Computed values

Crystal, Symmetry, Case, Method, Remark, Result, measured
PtCuAl (010) surface, "Ima2, #46", 13.1 Å thick, RPBE, -, work function 4.39 eV, -
Zr2N2ClBr, "R3m, #160", -, LDA, -, volume 17.2 Å³ per atom, -
Ru, Fm-3m, -, PBEsol, -, lattice constant a 3.769 Å; density 12.54 g/cm³; mean distance to the nearest neighbour 2.665 Å; shortest distance between two atoms 2.665 Å, "Ru (hcp, P63/mmc): density 12.41 g/cm³ (298 K)"
cadmium selenite (CdSeO3), "Pnma, #62", "N replacing O (NO) (1-fold site), dopant: N, 8.33%", HSE06@PBE, -, computed widest gap near the Fermi level 2.202 eV; computed gap between filled and empty levels 1.977 eV; net spin moment of the cell 1 μB; largest spin moment on one atom 0.244 μB, -
sodium iron arsenide (NaFeAs), -, "slab model of the (100) surface, approximately 14 Å thick, indexed in the unit cell of the ordered structure", PBEsol, "doubtful: the cells may be in different spin or electronic states, so their differences needn't come from the stated change", work function 3.36 eV, -
MnP-type nickel monosilicide, -, -, PBE, -, volume 12.2 Å³ per atom, volume 12.09 Å³/atom (diffraction)
CsPbBr2Cl, P4/mmm, -, MACE-MPA-0 (machine-learned potential), -, bulk modulus 21 GPa, -
Pb2SSe, P4/nmm, "(100) surface, 8.5 Å film", LAK, -, electron affinity 3.17 eV, -
Bi2ScSbSe2Te4, -, "neutral Te vacancy (next to 1 Sb and 2 Sc) in a sheet, 20-atom cell", PBE, -, height between the outermost atoms 7.232 Å; mean outward shift of the defect site's first shell of neighbours -0.045 Å; largest shift of a host atom 0.412 Å, -
Zr3MoC4, "R-3m, #166", "neutral Mo on the Zr site (MoZr) (site 1 of 2), 32-atom cell, chemical potentials of the pure elements", PBEsol, -, formation energy 1.94 eV, -
skutterudite CeOs4P12, -, "Si replacing P (SiP), sublattice concentration 1/24", LDA, -, substitution energy 1.10 eV, -
α-GeTe, R3m, "neutral Te-on-Ge antisite, under +1.6% of biaxial strain in the (0001) plane, 32-atom cell, Ge-rich", PBEsol, -, formation energy 0.75 eV, -
L10 MnGa, P4/mmm, "(101) surface, 10.9 Å film", PBEsol, -, work function 4.49 eV, -
CsCl-type TiRu (110) surface, -, 13.1 Å thick, LDA, doubtful: it includes the strain energy of another functional's geometry, surface energy 2.95 J/m², -
TaN, P-62m, "(10-10) surface, 16.5 Å film", LDA, -, work function 4.16 eV, "TaN (phase not stated): work function 4.3 eV (film, approximate, gate metal)"
TiRu2NbO8, "Cmmm, #65", "neutral H at an interstitial site (H(i)), supercell of 24 atoms", PBEsol, -, density of states within about 0.4 eV of the Fermi level 0.509 states/eV per atom; spin polarisation near the Fermi level -20.84 %; net spin moment of the cell 3.227 μB; largest spin moment on one atom 0.499 μB, -